Simulation summary

compound & space group & case & functional & remark & result & experimental value \\
\hline
tetragonal intermetallic YCu2Ga2 & P4/nmm & - & r²SCAN-L & doubtful & average DOS within approximately ±0.2 eV of the Fermi level 0.489 states/eV per atom & - \\
tetragonal intermetallic ReRh5Ni2 & I4/mmm & - & v2-sregTM & - & average DOS within approximately ±0.2 eV of the Fermi level 1.109 states/eV per atom; DOS spin polarization near EF -18.61 %; highest spin magnetic moment among all atomic sites 0.548 Bohr magnetons & - \\
rhombohedral ruthenium copper oxide RuCuO3 & R-3 & at the lattice parameters of FeCuO3 & DFT-PBEsol & - & average DOS within approximately ±0.2 eV of the Fermi level 0.622 states/eV per atom & - \\
tetragonal intermetallic FePt6Ag & P4/mmm & - & rSCAN & - & average DOS within approximately ±0.2 eV of the Fermi level 0.751 states/eV per atom; DOS spin polarization near EF -1.61 %; highest spin magnetic moment among all atomic sites 3.486 Bohr magnetons & - \\
rhombohedral manganese molybdenum nitride Mn2MoN & R3m & -1% isotropic strain within the (11-20) plane & DFT-HSE06 & - & average DOS within approximately ±0.2 eV of the Fermi level 0.415 states/eV per atom; DOS spin polarization near EF 0.95 %; highest spin magnetic moment among all atomic sites 2.959 Bohr magnetons & - \\
tetragonal intermetallic CrCo7 & P4/mmm & +3% (001) biaxial strain, out-of-plane dimension fixed & DFT-r2SCAN & - & average DOS within approximately ±0.2 eV of the Fermi level 0.843 states/eV per atom; DOS spin polarization near EF -0.03 %; highest spin magnetic moment among all atomic sites 2.871 Bohr magnetons & - \\
VMnCoPd & Pmmm & on the lattice of VMnCoNi & DFT-PBEsol & doubtful & average DOS within approximately ±0.2 eV of the Fermi level 0.686 states/eV per atom; average electron speed at the Fermi level 3.797 10⁵ m/s; DOS spin polarization near EF 1.57 %; highest spin magnetic moment among all atomic sites 1.565 Bohr magnetons; MAE per atom (> 0 for easy axis) -0.025 meV/atom; K_MCA (> 0 for an easy axis) -0.374 MJ/m³ & - \\
BaAg2MnS4 & I222 & +2.25% shear strain between [001] and [100] & optB88-vdW & - & average DOS within approximately ±0.2 eV of the Fermi level 0.371 states/eV per atom; DOS spin polarization near EF 87.34 %; highest spin magnetic moment among all atomic sites 2.942 Bohr magnetons & - \\
monoclinic intermetallic Na6ZnSn2 & C2/m & - & BLYP & - & average DOS within approximately ±0.2 eV of the Fermi level 0.072 states/eV per atom & - \\
trigonal intermetallic Nb3Cr2Mo4 & P-3m1 & - & DFT-PBEsol & doubtful & average DOS within approximately ±0.2 eV of the Fermi level 0.623 states/eV per atom & - \\
triclinic intermetallic Ag5Al4 & P-1 & uniaxial strain ε = +1.5% along [001] & AM05 & - & average DOS within approximately ±0.2 eV of the Fermi level 0.226 states/eV per atom & - \\
tetragonal intermetallic Ir8Ni & I4/mmm & at 15 GPa & DFT-PBEsol & - & average DOS within approximately ±0.2 eV of the Fermi level 1.025 states/eV per atom & - \\
Zr5Tl & P-62m & - & AM05 & - & average DOS within approximately ±0.2 eV of the Fermi level 0.891 states/eV per atom & - \\
tetragonal intermetallic YCu2Sn2 & P4/nmm & +2% isotropic strain within the (001) plane & DFT (LDA) & doubtful & average DOS within approximately ±0.2 eV of the Fermi level 0.331 states/eV per atom & - \\
orthorhombic titanium tantalum germanide TiTa2Ge6 & C222 & uniaxial strain ε = +0.8% along [001] & DFT-r2SCAN & - & average DOS within approximately ±0.2 eV of the Fermi level 0.263 states/eV per atom; σ_uniaxial (tensile > 0) 2.832 GPa & - \\
trigonal zirconium vanadium tin selenide ZrVSnSe6 & P3m1 & - & rev-vdW-DF2 & - & average DOS within approximately ±0.2 eV of the Fermi level 0.378 states/eV per atom; DOS spin polarization near EF 63.38 %; highest spin magnetic moment among all atomic sites 1.327 Bohr magnetons & - \\
tetragonal hafnium ruthenium platinum silicide Hf2RuPt3Si4 & P-4m2 & at 15 GPa & DFT-PBEsol & - & average DOS within approximately ±0.2 eV of the Fermi level 0.318 states/eV per atom & - \\
tetragonal intermetallic Ti3Cu4 & I4/mmm & +2.4% (001) biaxial strain, out-of-plane dimension fixed & DFT-r2SCAN & - & average DOS within approximately ±0.2 eV of the Fermi level 0.391 states/eV per atom; DOS spin polarization near EF -9.48 %; highest spin magnetic moment among all atomic sites 0.403 Bohr magnetons; strain energy 14.57 meV/atom; mean biaxial stress (tension positive) 7.028 GPa & unstrained Ti3Cu4 (I4/mmm): ordered moment = 0.17 μB (single crystal, for Ti, 5 K, single-crystal neutron diffraction) \\
orthorhombic intermetallic CaIrGaSn & Cmc2_1 & at 1.5 GPa & DFT-r2SCAN & - & average DOS within approximately ±0.2 eV of the Fermi level 0.448 states/eV per atom & - \\
tetragonal strontium cobalt palladium germanide Sr2CoPd3Ge4 & P-4m2 & - & DFT (LDA) & - & average DOS within approximately ±0.2 eV of the Fermi level 0.582 states/eV per atom; DOS spin polarization near EF -5.12 %; highest spin magnetic moment among all atomic sites 0.628 Bohr magnetons & - \\
monoclinic strontium molybdenum sulfide Sr3MoS6 & C2/m & - & vdW-DF3-opt2 & - & average DOS within approximately ±0.2 eV of the Fermi level 0.312 states/eV per atom & - \\
monoclinic intermetallic Fe2Co3Ni4 & C2/m & - & DFT-r2SCAN & - & average DOS within approximately ±0.2 eV of the Fermi level 0.623 states/eV per atom; DOS spin polarization near EF -56.62 %; highest spin magnetic moment among all atomic sites 3.026 Bohr magnetons & - \\
cubic intermetallic YNiAu4 & F-43m & at the lattice parameters of YPdAu4 & DFT-r2SCAN & - & average DOS within approximately ±0.2 eV of the Fermi level 0.668 states/eV per atom & - \\
tetragonal PuNTe & P4/nmm & +1% isotropic strain within the (001) plane & DFT-PBEsol & - & average DOS within approximately ±0.2 eV of the Fermi level 1.711 states/eV per atom; DOS spin polarization near EF 75.52 %; highest spin magnetic moment among all atomic sites 3.938 Bohr magnetons; strain energy 2.060 meV/atom; mean biaxial stress (tension positive) 2.006 GPa & - \\
HgSe & I4/mmm & - & DFT (LDA) & - & average DOS within approximately ±0.2 eV of the Fermi level 0.456 states/eV per atom; average electron speed at the Fermi level 7.572 10⁵ m/s & - \\
orthorhombic Zr2MoCoIr2Si3 & Amm2 & at the lattice parameters of Ti2MoCoIr2Si3 & DFT-r2SCAN & - & average DOS within approximately ±0.2 eV of the Fermi level 0.593 states/eV per atom & - \\
Mn3AsCl2Br & Pm & -1.5% biaxial strain in the (010) plane, other dimensions held & DFT (LDA) & - & average DOS within approximately ±0.2 eV of the Fermi level 0.739 states/eV per atom; DOS spin polarization near EF -88.61 %; highest spin magnetic moment among all atomic sites 4.452 Bohr magnetons & - \\
tetragonal calcium indium arsenide CaIn2As & P4/mmm & - & WC & - & average DOS within approximately ±0.2 eV of the Fermi level 0.390 states/eV per atom; average electron speed at the Fermi level 7.942 10⁵ m/s & - \\
Ga2AlN2P & P3m1 & at 20 GPa & rMS-RPBEl & - & average DOS within approximately ±0.2 eV of the Fermi level 0.099 states/eV per atom & - \\
Ti2Ta5 & I4/mmm & -3.6% biaxial strain in the (100) plane, other dimensions held & SG4 & - & average DOS within approximately ±0.2 eV of the Fermi level 1.529 states/eV per atom; strain energy 58.35 meV/atom; mean biaxial stress (tension positive) -15.72 GPa & - \\
Ir7Sn & Fm-3m & - & DFT (LDA) & doubtful & average DOS within approximately ±0.2 eV of the Fermi level 0.758 states/eV per atom & - \\
tetragonal cesium iron arsenide CsFe2As2 & I4/mmm & - & DFT-r2SCAN & - & average DOS within approximately ±0.2 eV of the Fermi level 0.586 states/eV per atom; DOS spin polarization near EF 50.54 %; highest spin magnetic moment among all atomic sites 1.792 Bohr magnetons & - \\